| Formula | Space group | Case | measured | Method | Remark | Result |
|---|---|---|---|---|---|---|
| Cu3CdZn2O6 | P3m1 | - | - | AM05+U | doubtful | largest spin moment on one atom 0.612 μB |
| Tb2O2S | P-3m1 | - | ordered moment = 8.36 μB (for Tb, 1.5 K) | r2SCAN+SOC | - | largest spin moment on one atom 5.800 μB; largest orbital moment on one atom, in size 0.425 μB |
| YCrF6 | R-3 | -4.5% biaxial strain in the (0001) plane, other dimensions held | - | HSE06 hybrid DFT | - | largest spin moment on one atom 2.576 μB; energy relative to the unstrained cell 5.176 meV/atom; mean in-plane stress, positive in tension -0.978 GPa |
| GdCuOSe | P4/nmm | - | - | HSE06 hybrid DFT | - | largest spin moment on one atom 6.932 μB |
| CuV2O6 | P-1 | -0.5% uniaxial strain along [001] | unstrained CuV2O6 (triclinic, P-1): ordered moment = 0.72 μB (for Cu, 0 K, powder neutron diffraction with NMR extrapolation) | r2SCAN+rVV10 | - | largest spin moment on one atom 0.676 μB |
| Fr2Mn2BrCl5 | Amm2 | +1.6% uniaxial strain along [100] | - | RS-DDH | not the ground state | largest spin moment on one atom 4.584 μB |
| CuCrSe2 | R3m | - | - | r2SCAN meta-GGA | - | largest spin moment on one atom 3.075 μB |
| TiAgF6 | P-1 | +1.5% biaxial strain in the (001) plane | - | HISS | - | largest spin moment on one atom 0.768 μB; energy relative to the unstrained cell 0.342 meV/atom; mean in-plane stress, positive in tension 0.162 GPa |
| BaCu3O4 | Cmmm | - | - | r2SCAN+rVV10 | - | largest spin moment on one atom 0.568 μB |
| La2Mn2O3Te2 | Immm | - | - | r2SCAN meta-GGA | - | largest spin moment on one atom 4.109 μB |
| MnPtO3 | R-3 | - | - | r2SCAN meta-GGA | - | largest spin moment on one atom 4.183 μB |
| wolframite-type NiMoO4 | - | -1.2% uniaxial strain along [100] | unstrained NiMoO4 (C2/m): ordered moment = 1.62 μB (for Ni, 1.5 K, neutron powder diffraction) | r2SCAN meta-GGA | not the ground state | largest spin moment on one atom 1.645 μB; energy relative to the unstrained cell 0.770 meV/atom; uniaxial stress, positive in tension -1.953 GPa |
| FrFeF6 | R-3 | - | - | DFT-LDA | - | largest spin moment on one atom 2.223 μB |
| ilmenite-type MnNiO3 | R-3 | -3% biaxial strain in the (0001) plane, other dimensions held | unstrained MnNiO3 (R-3): ordered moment = 2.2 μB (for Mn, neutron diffraction) | GGA-PBEsol | - | largest spin moment on one atom 2.119 μB; energy relative to the unstrained cell 28.69 meV/atom; mean in-plane stress, positive in tension -18.14 GPa |
| BaSrCrTaO6 | F-43m | at 2 GPa | - | HSE06 hybrid DFT | not the ground state | largest spin moment on one atom 2.570 μB |
| NaRuF6 | R-3 | +0.5% biaxial strain in the (0001) plane | - | MS1 | - | largest spin moment on one atom 2.170 μB; energy relative to the unstrained cell -0.185 meV/atom; mean in-plane stress, positive in tension 0.045 GPa |